| Formula | Space group | Case | experiment | Theory | Remark | Highest phonon wavenumber at q = 0 (without LO–TO splitting) [cm^-1] |
|---|---|---|---|---|---|---|
| A15 PdV3 | Pm-3n | - | - | DFT (PBEsol) | without LO-TO splitting | 267 |
| TlYSSe | P-6m2 | -3.6% strain along the [0001] axis, no transverse cell relaxation | - | LC-ωPBE | without LO-TO splitting | 313 |
| GaAlAsSb | Pmc21 | +0.5% biaxial strain in the (100) plane | - | DFT (PBEsol) | without LO-TO splitting | 344 |
| Tl2SbBi | I-42d | - | - | DFT (PBEsol) | without LO-TO splitting | 140 |
| Hf3Si5C8 | P3m1 | - | - | PET-MAD-S 1.6 (machine-learned potential) | without LO-TO splitting | 914 |
| 4H-zinc sulfide | P63mc | under uniaxial strain of -0.8% in the [0001] direction | unstrained ZnS (F-43m): highest zone-centre phonon 277 cm⁻¹ (Raman scattering at room temperature) | DFT (PBEsol) | without LO-TO splitting | 340 |
| CdN6 | C2 | - | - | r2SCAN meta-GGA | without LO-TO splitting | 2187 |
| CaLaNiCu | Amm2 | - | - | SevenNet-0 (machine-learned potential) | without LO-TO splitting | 157 |
| AlInAsBi | Pmm2 | - | - | PET-MAD-S 1.6 (machine-learned potential) | without LO-TO splitting | 314 |
| Ta2AlLaO8 | Imm2 | - | - | PET-OMat-S (machine-learned potential) | without LO-TO splitting | 831 |
| GeSi5 | Cmc21 | - | - | DFT (PBEsol) | without LO-TO splitting | 518 |
| Al2In2PAsSb2 | Fmm2 | - | - | MACE-MPA-0 (machine-learned potential) | without LO-TO splitting | 361 |